When V12MoWMn2 in I4/mmm is calculated with r²SCAN, the volume is 13.1 Å³/atom.
We ran LAK on Pb7Sn2 in P-31m and found that its volume is 34.0 Å³/atom.
We ran HSE06 on Sc4Ni3In in C2/m and found that its volume is 17.4 Å³/atom.
We ran TM on Ca4H7F in P-43m and found that its volume is 13.1 Å³/atom.
We ran r2SCAN+rVV10 on Au4CuGa in Cmmm and found that its volume is 15.9 Å³/atom.
When CsRb2Mg12As9 in Cmmm is calculated with SevenNet-0 (machine-learned potential), the volume is 26.9 Å³/atom.
We ran r²SCAN on Hf3In4 in P4/mbm and found that its volume is 23.2 Å³/atom.
When Mg4La2PtCu in Amm2 is calculated with r2SCAN+SOC, the volume is 23.4 Å³/atom.
We ran PBEsol on Co4Ni5 in I4/mmm and found that its volume is 10.4 Å³/atom.
When tetragonal Cs2AgF4 is calculated with r²SCAN, the volume is 20.7 Å³/atom. When Cs2AgF4 (I4/mmm) is measured, the volume is 21.27 Å³/atom (diffraction).
We ran PBEsol on VCr7Fe in Fmm2 and found that its volume is 11.2 Å³/atom.
We ran PBEsol+D3(BJ) on β-tin nitride in P63/m and found that its volume is 16.6 Å³/atom.